Calculated properties

DFT (PBEsol) gives TaSi3C4 [Amm2] (at 12 GPa) a volume of 10.8 Å³ per atom. PET-OMAD-S (machine-learned potential) gives Nb3TiSi2Sn2 [P3m1, No. 156] a volume of 18.6 Å³ per atom. PET-OMat-S (machine-learned potential) predicts that TaAs [I41md, No. 109] has a volume of 17.6 Å³ per atom. r2SCAN meta-GGA predicts that Ta5W4Mo [P4/mmm, No. 123] (uniaxially strained by +1.5% along [110]) has a volume of 16.8 Å³ per atom. WC predicts that AuAg [I41/amd] (started as Fddd) has a volume of 17.1 Å³ per atom. r2SCAN-L gives Cd2As2O7 [P-1, No. 2] a volume of 14.0 Å³ per atom. Experiment gives Cd2As2O7 (C2/m) a volume of 13.55 Å³/atom (293 K, diffraction). r2SCAN meta-GGA gives BaSrGeAs2 [P21, No. 4] (+0.75% isotropic strain within the (001) plane) a volume of 30.3 Å³ per atom. vdW-DF predicts that RuIr3O8 [Immm] has a volume of 11.2 Å³ per atom. DFT (PBEsol) predicts that Co4Cu3 [I4/mmm, No. 139] has a volume of 10.8 Å³ per atom. r2SCAN meta-GGA gives LaMnSiN [P4/nmm] (-3.6% uniaxial strain along [001]) (remark: doubtful) a volume of 15.8 Å³ per atom. r2SCAN meta-GGA predicts that Ta11Cr [Cmmm, No. 65] (under 4 GPa) has a volume of 17.2 Å³ per atom. DFT-LDA predicts that Bi2SiN2O2 [P-3m1, No. 164] has a volume of 16.2 Å³ per atom. PET-OMat-S+D3(BJ) (machine-learned potential) predicts that ScSb3Se4Te2 [Cm, No. 8] (uniaxially strained by -3% along [010]) has a volume of 27.4 Å³ per atom. DFT (PBEsol) gives η-AuSn4 [Ccce, No. 68] a volume of 24.9 Å³ per atom. As measured, AuSn4 (Aea2) has a volume of 24.84 Å³/atom (diffraction). r2SCAN meta-GGA predicts that Fe3In2Si4 [Cmcm, No. 63] has a volume of 13.8 Å³ per atom. r2SCAN meta-GGA predicts that VPt3 [Pmmn] has a volume of 14.6 Å³ per atom. Measurements on VPt3 (Pm-3m) find a volume of 14.59 Å³/atom (diffraction).